Calculated properties

Au4CuBi4 (space group I-42m)
functional: MACE-MPA-0 (machine-learned potential)
G_VRH: 9.96 GPa
Young's modulus (Voigt–Reuss–Hill average): 28.47 GPa
stiffness matrix element C11: 100.7 GPa
stiffness matrix element C12: 49.54 GPa
stiffness matrix element C13: 49.65 GPa
stiffness matrix element C33: 109.0 GPa

orthorhombic GeSiO4 (space group Cmmm, no. 65), on the lattice of SnSiO4
functional: MACE-MPA-0 (machine-learned potential)
G_VRH: 103.0 GPa
Young's modulus (Voigt–Reuss–Hill average): 231.8 GPa
VRH Poisson's ratio: 0.125
polycrystalline longitudinal sound velocity: 7.339 km/s
polycrystalline shear wave velocity: 4.803 km/s
θD from elastic constants: 722.2 K

Y2CoPt (space group P4/mmm)
functional: SevenNet-l3i5 (machine-learned potential)
G_VRH: 15.42 GPa
Young's modulus (Voigt–Reuss–Hill average): 43.81 GPa
stiffness matrix element C11: 133.4 GPa
stiffness matrix element C12: 63.90 GPa
stiffness matrix element C13: 73.13 GPa
stiffness matrix element C33: 144.7 GPa

orthorhombic Hg4LaZn (space group Pmma, no. 51)
functional: PET-OMAD-S (machine-learned potential)
G_VRH: 14.23 GPa
Young's modulus (Voigt–Reuss–Hill average): 39.54 GPa
VRH Poisson's ratio: 0.389
polycrystalline longitudinal sound velocity: 2.537 km/s
polycrystalline shear wave velocity: 1.080 km/s
θD from elastic constants: 128.1 K

orthorhombic AgInTe2 (silver indium telluride) (space group Amm2, no. 38)
functional: MACE-MPA-0 (machine-learned potential)
G_VRH: 7.72 GPa
Young's modulus (Voigt–Reuss–Hill average): 21.49 GPa
maximum phonon frequency at Γ (simulation cell): 169.5 1/cm
energy relative to the ordered I-42d structure: 57.60 meV/atom
VRH Poisson's ratio: 0.392
polycrystalline longitudinal sound velocity: 2.780 km/s
experiment: AgInTe2 (I-42d): longitudinal speed of sound 3.125 km/s (polycrystal, 295 K, ultrasonic pulse-echo)

trigonal In3AlP2As2 (space group P3m1, no. 156)
functional: PBEsol
G_VRH: 30.82 GPa
Young's modulus (Voigt–Reuss–Hill average): 79.77 GPa
stiffness matrix element C11: 108.3 GPa
stiffness matrix element C12: 46.46 GPa
stiffness matrix element C13: 35.61 GPa

cubic W2CrMn (space group Fm-3m, no. 225), on the lattice of Nb2CrMn
functional: SevenNet-l3i5 (machine-learned potential)
G_VRH: 46.64 GPa
Young's modulus (Voigt–Reuss–Hill average): 124.6 GPa
stiffness matrix element C11: 143.0 GPa
stiffness matrix element C12: 117.7 GPa
stiffness matrix element C44: 102.5 GPa
VRH Poisson's ratio: 0.335

trigonal TiCo2IrSi5 (space group P3m1, no. 156)
functional: PET-OMat-S (machine-learned potential)
G_VRH: 50.60 GPa
Young's modulus (Voigt–Reuss–Hill average): 138.0 GPa
stiffness matrix element C11: 224.1 GPa
stiffness matrix element C12: 126.4 GPa
stiffness matrix element C13: 144.5 GPa
stiffness matrix element C33: 240.6 GPa

monoclinic Sr2MnWO6 (space group P21/c, no. 14)
functional: r2SCAN
remark: not the ground state
G_VRH: 62.95 GPa
Young's modulus (Voigt–Reuss–Hill average): 164.4 GPa
largest atomic spin magnetic moment: 4.308 μB
VRH Poisson's ratio: 0.305
polycrystalline longitudinal sound velocity: 5.844 km/s
polycrystalline shear wave velocity: 3.093 km/s
experiment: ordered moment 4.54 μB (for Mn, 2.4 K, neutron powder diffraction)

NpS (space group Fm-3m)
functional: PET-OMat-S (machine-learned potential)
G_VRH: 44.00 GPa
Young's modulus (Voigt–Reuss–Hill average): 112.4 GPa
stiffness matrix element C11: 230.4 GPa
stiffness matrix element C12: 11.25 GPa
stiffness matrix element C44: 21.29 GPa
VRH Poisson's ratio: 0.278

rhombohedral Sb2Se2S (space group R3m, no. 160)
functional: rev-vdW-DF2
G_VRH: 23.84 GPa
Young's modulus (Voigt–Reuss–Hill average): 59.08 GPa
stiffness matrix element C11: 90.01 GPa
stiffness matrix element C12: 26.78 GPa
stiffness matrix element C13: 22.50 GPa

trigonal Ga3B5N7P (space group P3m1, no. 156)
functional: SevenNet-0 (machine-learned potential)
G_VRH: 78.57 GPa
Young's modulus (Voigt–Reuss–Hill average): 208.2 GPa
stiffness matrix element C11: 299.8 GPa
stiffness matrix element C12: 154.6 GPa
stiffness matrix element C13: 120.2 GPa
stiffness matrix element C33: 400.6 GPa

rhombohedral ScCr2AlO6 (space group R3, no. 146)
functional: HSEsol
G_VRH: 123.7 GPa
Young's modulus (Voigt–Reuss–Hill average): 317.2 GPa
stiffness matrix element C11: 411.5 GPa
stiffness matrix element C12: 181.8 GPa
stiffness matrix element C13: 160.5 GPa
stiffness matrix element C33: 364.6 GPa

rhombohedral Rb3KIn4Bi4H4 (space group R3m, no. 160)
functional: PET-OMAD-S (machine-learned potential)
G_VRH: 10.32 GPa
Young's modulus (Voigt–Reuss–Hill average): 26.28 GPa
stiffness matrix element C11: 42.01 GPa
stiffness matrix element C12: 18.53 GPa
stiffness matrix element C13: 8.37 GPa
stiffness matrix element C33: 27.01 GPa

tetragonal Hf3GeO8 (space group I-42m, no. 121)
functional: r2SCAN
G_VRH: 52.81 GPa
Young's modulus (Voigt–Reuss–Hill average): 147.2 GPa
stiffness matrix element C11: 402.0 GPa
stiffness matrix element C12: 218.7 GPa
stiffness matrix element C13: 123.5 GPa

rhombohedral SrBr2 (strontium bromide) (space group R-3m, no. 166)
functional: rev-vdW-DF2
G_VRH: 6.90 GPa
Young's modulus (Voigt–Reuss–Hill average): 17.91 GPa
stiffness matrix element C11: 32.46 GPa
stiffness matrix element C12: 11.85 GPa
stiffness matrix element C13: 11.10 GPa